Calculated properties

compound & space group & case & functional & mean atomic volume [Å³/atom] & experimental value \\
\hline
matlockite-type BaFCl & P4/nmm & pressurized to 3 GPa & DFT (r2SCAN) & 22.1 & BaFCl (P4/nmm) at ambient pressure: volume = 23.56 Å³/atom (diffraction) \\